Simulation summary

With r²SCAN+rVV10, we obtain for In$_2$S$_3$ (indium sulfide) (R-3c, #167) a volume per atom of 22 Å^3/atom. In the lab, it shows a volume of 21.83 Å³/atom (diffraction).

Calculations on intermetallic LaYCuZn (F-43m, #216) with PBEsol+SOC yield a volume per atom of 23 Å^3/atom.